Simulation summary

Q: What does r²SCAN, averaged at 300 K give for distorted infinite-layer CaFeO2?
A: The average hole effective mass is 2.89 mₑ.

Task: estimate the r²SCAN+rVV10 result for Tl3(BH4)Br2 [P3m1].
Answer: magnetic moment 0.0 μ_B/atom

Task: estimate the r²SCAN+rVV10 result for WSiSe4 [Pca2_1].
Answer: ΔHf -0.5 eV/atom

Task: estimate the r²SCAN+rVV10 result for pyrargyrite Ag3SbS3 [R3c].
Answer: ΔHf -0.2 eV/atom
In the lab, Ag3SbS3 (R3c) shows a formation enthalpy of -141 kJ/mol (powder, 298 K, EMF with solid electrolyte).